tetragonal V₂Ir₃Zn (P4/mmm) by MACE-MPA-0 (machine-learned potential) (remark: without LO-TO splitting) -> maximum zone-center phonon frequency (no LO-TO splitting) 278 cm⁻¹
hexagonal La2O3 (P-3m1) by GGA-PBEsol (remark: without LO-TO splitting) -> maximum zone-center phonon frequency (no LO-TO splitting) 439 cm⁻¹; vs lab value: highest zone-centre phonon 408 cm⁻¹ (single crystal, Raman spectroscopy)
CdHgSTe (P3m1) by Stillinger-Weber (force field) (remark: without LO-TO splitting) -> maximum zone-center phonon frequency (no LO-TO splitting) 347 cm⁻¹
trigonal Mg₂CdZnO₄ (P3m1) by r²SCAN (remark: without LO-TO splitting) -> maximum zone-center phonon frequency (no LO-TO splitting) 628 cm⁻¹
tetragonal Cs₂CdGeTe₄ (I-42m) by MACE-MPA-0 (machine-learned potential) (remark: without LO-TO splitting) -> maximum zone-center phonon frequency (no LO-TO splitting) 203 cm⁻¹
In4GaAs5 (R-3m) by MACE-MPA-0 (machine-learned potential) (remark: without LO-TO splitting) -> maximum zone-center phonon frequency (no LO-TO splitting) 133 cm⁻¹; vs lab value: In0.8Ga0.2As (alloy, F-43m): highest zone-centre phonon 250 cm⁻¹ (far-infrared reflectivity)
Hg2Be4Se3Te3 (P3m1) by PET-OMat-S (machine-learned potential) (remark: without LO-TO splitting) -> maximum zone-center phonon frequency (no LO-TO splitting) 547 cm⁻¹
tetragonal MoInOF₂ (P4/mmm) by SevenNet-l3i5 (machine-learned potential) (remark: without LO-TO splitting) -> maximum zone-center phonon frequency (no LO-TO splitting) 435 cm⁻¹
monoclinic Pb₅Ge₄Si₇ (Pm) by PET-MAD-S 1.6 (machine-learned potential) (remark: without LO-TO splitting) -> maximum zone-center phonon frequency (no LO-TO splitting) 434 cm⁻¹
triclinic C₁₁H₂₄Cl₆In₂Te₂ (P-1) by rVV10 (remark: without LO-TO splitting) -> maximum zone-center phonon frequency (no LO-TO splitting) 3057 cm⁻¹
hexagonal SrCuSn (P6₃/mmc) by HSEsol (remark: without LO-TO splitting) -> maximum zone-center phonon frequency (no LO-TO splitting) 202 cm⁻¹
ZnCd5S2Te4 (P3m1) by PET-OMat-S (machine-learned potential) (remark: without LO-TO splitting) -> maximum zone-center phonon frequency (no LO-TO splitting) 282 cm⁻¹
tetragonal Fe₄Cd₃Ge (P4/mmm) by r²SCAN (remark: doubtful: it relaxed to a cell whose proportions differ from the given one's by over 8%; without LO-TO splitting) -> maximum zone-center phonon frequency (no LO-TO splitting) 234 cm⁻¹
Co5PtCu (I4mm) by PET-OMat-S (machine-learned potential) (remark: without LO-TO splitting) -> maximum zone-center phonon frequency (no LO-TO splitting) 261 cm⁻¹
monoclinic C₆H₁₈Si₂Po (C2/c) by PET-MAD-S 1.6+D3(BJ) (machine-learned potential) (remark: without LO-TO splitting) -> maximum zone-center phonon frequency (no LO-TO splitting) 3109 cm⁻¹
orthorhombic Pt₃AlNi₄ (Pmm2) by MACE-MPA-0 (machine-learned potential) (remark: without LO-TO splitting) -> maximum zone-center phonon frequency (no LO-TO splitting) 276 cm⁻¹